| compound | space group | case | theory | remark | result | lab value |
|---|---|---|---|---|---|---|
| Ni2 Re1 Sn1 | Fm-3m | - | LDA | doubtful | lowest zone-centre optic mode frequency (negative when imaginary) 150.6 cm^-1 | - |
| Au1 Cr4 In1 S8 | F-43m | magnetic moments reversed on every other (001) plane | HSE06 | - | calculated direct band gap 1.508 eV; largest single-site spin moment (m_max) 2.716 μB | - |
| ordered Mo0.5W0.5Te2 | - | 2D slab | r2SCAN | - | valence band maximum below the vacuum level 4.90 eV | - |
| Ca1 Cl1 N1 Sn1 | R3m | - | PBE+D3(BJ) | - | calculated direct band gap 1.766 eV | - |
| Ga2 In1 O6 Sc1 | R3 | -1% biaxial strain parallel to (0001) | r2SCAN | - | elastic strain energy 2.895 meV atom⁻¹; average in-plane stress (tensile positive) -4.253 GPa | - |
| ordered W0.75Mo0.25Se2 | Imm2 | -0.5% biaxial strain parallel to (001) | PBE+D3(BJ) | doubtful | effective mass of electrons 0.47 m_e | - |
| AgInW2O8 | P2/c | -2.4% biaxial strain in the (001) plane | LAK | - | calculated direct band gap 2.200 eV | AgInW2O8 (P2/c): band gap 3.12 eV (nanostructure, UV-vis diffuse reflectance) |
| As5 B3 Ga2 | R3m | - | r2SCAN | - | formation energy -0.03 eV atom⁻¹ | - |
| Bi2 Cl8 Hg3 S2 | C2/m | - | r²SCAN+D3(BJ) | - | unit cell dimension a 13.03 Å; unit cell dimension b 7.426 Å; cell parameter along the c axis 9.290 Å; density 5.681 g/cm^3; average nearest-neighbor distance ⟨dNN⟩ 2.588 Å; β (conventional cell) 117.2 deg | a = 12.938, b = 7.383, c = 9.261 Å (on the paper's own axes); Bi2 Cl8 Hg3 S2 (monoclinic): density 5.744 g/cm³ (calculated from X-ray cell) |
| Ag1 Cl3 Li2 | Immm | +2.4% biaxial strain parallel to (100) | MACE-MPA-0+D3(BJ) (machine-learned potential) | - | elastic strain energy 4.438 meV atom⁻¹; average in-plane stress (tensile positive) 1.576 GPa | - |
| HfTiVN3 | I4mm | +1.2% biaxial strain in the (001) plane | r2SCAN | - | calculated energy gap 0.00 eV | - |
| disodium metasilicate (Na2SiO3) | Cmc21 | +1% biaxial strain parallel to (010) | PBEsol | without LO-TO splitting | maximum zone-center phonon frequency (no LO-TO splitting) 995 cm^-1 | - |